Simulation summary

[PET-OMAD-S (machine-learned potential)] MgTi2O4 (Cmcm), -1.5% biaxial strain in the (001) plane: volume = 9.4 Å³ per atom
[HSE06] Cu1 I1 O2 Sr2 (No. 166): volume = 24.1 Å³ per atom
[r²SCAN] β-SrSi2: volume = 22.8 Å³ per atom; vs observed: volume = 22.63 Å³/atom (diffraction)
[PBEsol] Ni3 Sn1 (No. 139): volume = 12.4 Å³ per atom; vs observed: Ni3 Sn1 (Fm-3m): volume = 13.37 Å³/atom (diffraction)